First-principles data

As measured, unstrained BaB6 (Pm-3m) has a volume of 11.11 Å³/atom (diffraction). When BaB6 in Pm-3m (-3.6% biaxial strain in the (110) plane) is calculated with PET-OMAD-S+D3(BJ) (machine-learned potential), the average volume per atom is 10.1 Å3/atom.
We ran PBEsol+U on rhombohedral Mg₂Se₂Te₃Zn₃ in R3m, no. 160 and found that its electron effective mass is 0.12 m0.
When SrCaTi2O6 in P4/mmm (on the lattice of SrCaHf2O6) is calculated with DFT (PBEsol), the theoretical band gap Eg is 1.53 eV.
We ran AM05 on LaSnScTiO6 in F-43m (remark: doubtful: it includes the strain energy of another functional's geometry) and found that its formation enthalpy is -2.99 eV/atom.
When As in Im-3m is calculated with DFT (LDA), the electronic density of states near the Fermi level (within about 0.4 eV) is 0.520 states/eV per atom and the energy relative to the Pm-3m phase is 317.1 meV atom⁻¹.
As measured, In3La (Pm-3m) has a = 4.739 Å. When cubic In₃La in Pm-3m, no. 221 is calculated with DFT (LDA), the calculated density is 7.952 g cm⁻³, the nearest-neighbor distance averaged over all atoms is 3.292 Å, the lattice parameter along the a axis is 4.656 Å and the mean distance between the lanthanum site and the 12 closest atoms is 3.292 Å.
Experiment gives Pd3Sn (Pm-3m) a volume of 15.61 Å³/atom (diffraction). When L12 Pd₃Sn in Pm-3m, no. 221 is calculated with PW91, the average volume per atom is 16.5 Å3/atom.
We ran PET-OMat-S (machine-learned potential) on monoclinic O₅SbTa in Pm, no. 6 and found that its lowest zone-center optical phonon frequency (negative if imaginary) is 58.68 1/cm.
In the lab, unstrained CdHgO2 (C2/m) shows a volume of 15.04 Å³/atom (diffraction). We ran PET-OMat-S (machine-learned potential) on tetragonal CdHgO₂ in P4/mmm, no. 123 (+3% biaxial strain in the (001) plane) and found that its average volume per atom is 14.7 Å3/atom.
When vacancy-ordered double perovskite K2PtBr6 in Fm-3m (at 2 GPa) is calculated with DFT (LDA), the electron effective mass is 0.30 m0.
We ran PBE+D3(BJ) on monoclinic Ag₃AlCu₃Sn in Pm, no. 6 (+1.2% biaxial strain in the (001) plane) and found that its electronic density of states near the Fermi level (within about 0.2 eV) is 0.277 states/eV per atom.
When NdRh3C in Pm-3m (-0.75% biaxial strain in the (001) plane) is calculated with DFT (PBEsol), the calculated density is 10.72 g cm⁻³, the nearest-neighbor distance averaged over all atoms is 2.248 Å, the minimum first-shell coordination distance d_min of Nd is 2.927 Å, the maximum first-shell Nd–neighbour separation r_max is 2.950 Å and the perpendicular strain ε⊥ along the (001) normal is 0.788 %.